Computed values

| formula | symmetry | system | method | remark | result | measured |
|---|---|---|---|---|---|---|
| Hf3In2 | R-3m | at 2 GPa | GGA-PBEsol | - | DOS near E<sub>F</sub> (about ±0.2 eV) 0.953 states/eV per atom | - |
| W3C2 | Cmcm | - | GGA-PBEsol | - | atomic volume 11 Å3/atom | - |
| trigonal MgAl<sub>2</sub>GeO<sub>6</sub> | P-3m1 | - | HSE06+D3 | - | atomic volume 11 Å3/atom | - |
| trigonal Tl<sub>2</sub>LiTiCl<sub>6</sub> | P-3m1 | - | optB88-vdW | - | magnetic moment 0.1 μB per atom | - |
| orthorhombic MnB<sub>4</sub> (manganese tetraboride) | Immm | - | GGA-PBEsol | - | magnetic moment 0.1 μB per atom | - |
| rhombohedral Y<sub>5</sub>Mn<sub>3</sub>Sb<sub>8</sub> | R-3m | - | r²SCAN | - | mass per unit volume 5.965 g/cm3; mean nearest-neighbor separation 2.970 angstrom; a 8.594 angstrom; unit cell dimension c 20.68 angstrom; average Mn-site bond length (6 nearest neighbors) 2.920 angstrom | - |
| orthorhombic Fe<sub>5</sub>SbAs<sub>3</sub> | Imm2 | +6.75% [001]/[100] shear strain | GGA-PBEsol | - | magnetic moment 0.8 μB per atom | - |
| rhombohedral Cd<sub>2</sub>Zn<sub>3</sub>S<sub>2</sub>Te<sub>3</sub> | R3m | ε<sub>biax</sub> = +1% in the (0001) plane | r²SCAN | - | strain energy 1.503 meV per atom; average in-plane stress (tensile positive) 0.967 GPa | - |
| monoclinic TaAs<sub>2</sub> (tantalum diarsenide) | C2/m | +1.5% [010]/[001] shear strain | r²SCAN | - | mean nearest-neighbor separation 2.599 angstrom; d<sub>min</sub>(As–first shell) 2.432 angstrom; largest As–ligand distance in the first coordination shell 2.893 angstrom | - |
| TaW3Cu2 | Cmmm | +3% uniaxial strain along [010] | EAM (force field) | doubtful: it relaxed to a cell whose proportions differ from the given one's by over 8% | strain energy 10.89 meV per atom; stress along the uniaxial loading direction (positive for tension) 7.591 GPa | - |
| tetragonal Mg<sub>3</sub>TiRh<sub>4</sub> | P4/mmm | - | PBEsol+DMFT | - | largest lasting magnetic moment of any d shell in the paramagnetic regime 0.053 μB; instantaneous d-shell moment (maximum over sites) 1.543 μB; quasiparticle mass enhancement factor m*/m<sub>b</sub> 1.111 | - |
| In2Al4P5Sb | P3m1 | - | M06-SX | - | calculated lowest direct bandgap 1.377 eV | - |
| Fe2MnPd | Fm-3m | - | vdW-DF-cx | - | calculated bandgap 0.0 eV | - |
| orthorhombic ZrSe<sub>3</sub> (zirconium triselenide) | Cmcm | - | r2SCAN+D3(BJ) | - | calculated lowest direct bandgap 0.877 eV | - |
| orthorhombic Y<sub>2</sub>MnFe<sub>3</sub>Ge<sub>4</sub> | C222 | - | GGA-PBEsol | - | a 5.524 angstrom; lattice parameter b 10.32 angstrom; unit cell dimension c 5.497 angstrom; mass per unit volume 7.317 g/cm3; mean nearest-neighbor separation 2.471 angstrom | - |
| monoclinic TiSi<sub>3</sub>O<sub>8</sub> | P2/m | ε<sub>biax</sub> = +1.5% in the (001) plane | optB88-vdW | doubtful | average electron effective mass 1.13 m_0 | - |
| TaTiPt2 | P4/mmm | - | LDA | - | atomic volume 16 Å3/atom | - |
| cubic SeF<sub>6</sub> (selenium hexafluoride) | Im-3m | at 6 GPa | vdW-DF | - | lowest zone-center optical phonon frequency (negative if imaginary) -117.3 cm-1 | - |
| orthorhombic VMoIr<sub>10</sub> | Imm2 | - | r²SCAN | - | E<sub>form</sub> -0.3 eV/atom | - |
| 6R-tantalum diselenide | R3m | - | vdW-DF3-opt2 | - | calculated bandgap 0.0 eV | TaSe2 (2H, P63/mmc): band gap 0 eV (a metal, no gap) |
| monoclinic C<sub>7</sub>H<sub>3</sub>F<sub>2</sub>As | P2<sub>1</sub>/m | - | HSE06+D3 | - | average electron effective mass 2.93 m_0 | - |
| tetragonal Cu<sub>4</sub>MnTe<sub>4</sub> | I-42m | - | LDA | - | magnetic moment 0.4 μB per atom | - |
| hexagonal TaSnSe<sub>2</sub> | P6<sub>3</sub>/mmc | - | HISS | - | calculated bandgap 0.0 eV | - |
| orthorhombic Fe<sub>5</sub>Pt<sub>4</sub>Ni | Pmmm | - | MACE-MPA-0 (machine-learned potential) | - | lowest zone-center optical phonon frequency (negative if imaginary) 44.16 cm-1 | - |
| Ta4GaGeC2 | P-6m2 | - | GGA-PBEsol | - | atomic volume 14 Å3/atom | - |
| cubic NbCu<sub>7</sub> | Fm-3m | - | r²SCAN | - | E<sub>form</sub> 0.2 eV/atom | - |
| spinel magnesium orthogermanate | - | at 10 GPa | r²SCAN | - | atomic volume 10 Å3/atom | Mg2GeO4 (Fd-3m) at ambient pressure: volume 10.01 Å³/atom (diffraction) |
| Cd3Hg2Se3Te2 | R3m | at 4 GPa | r²SCAN | - | atomic volume 24 Å3/atom | - |
| CBrN | I4mm | - | LDA | doubtful: the pseudopotential, basis or grid may have caused an error | average electron effective mass 0.96 m_0 | - |
| BaCaLi2Bi4 | Imma | - | PET-OMAD-S (machine-learned potential) | without LO-TO splitting | highest Γ-point phonon frequency 323 cm-1 | - |
| orthorhombic MgCdHgTe<sub>3</sub> | C222<sub>1</sub> | - | SG4 | - | lowest zone-center optical phonon frequency (negative if imaginary) 17.67 cm-1 | - |
| Mg2MoSe5 | Cmcm | at 15 GPa | GGA-PBEsol | - | atomic volume 18 Å3/atom | - |